Simulation summary

* vacancy-ordered double perovskite Cs2SnCl6: WC calculated VBM–CBM gap 2.61 eV; vs measured: band gap = 3.9 eV (vacancy-ordered double perovskite)
* cubic BaTiO3 [Pm-3m]: PBEsol0 calculated E_g (direct) 3.889 eV; vs measured: band gap = 3.41 eV (thermal gap from high-temperature equilibrium conductivity (above 600 C), conductivity minimum vs PO2)
* 2H-TaS2 [P63/mmc], at 3 GPa: optB88-vdW calculated VBM–CBM gap 0.00 eV
* ordered Mg0.2Cd0.2Zn0.6Se [R3m]: RPBE conduction-band effective mass 0.13 m₀
* Sc2GeHfO7 [Cm], (001) in-plane biaxial strain of -1%: PBE conduction-band effective mass 1.62 m₀
* TaW2CuAl7 [Cm]: r2SCAN+rVV10 (remark: doubtful: it includes the strain energy of another functional's geometry) ΔE_f -0.16 eV atom⁻¹
* CSi3 [P3m1], (0001) in-plane biaxial strain of +1%: PBEsol calculated VBM–CBM gap 0.00 eV
* MnPd2Sb [Pm-3m]: PBEsol density of states N(E) averaged over approximately E_F ± 0.4 eV 0.420 states/eV per atom, electron spin polarization in an energy window around E_F -9.08 %, highest spin moment of any atom 3.946 μB; vs measured: MnPd2Sb (Fm-3m): ordered moment = 4.4 μB (for Mn, magnetic and neutron diffraction study)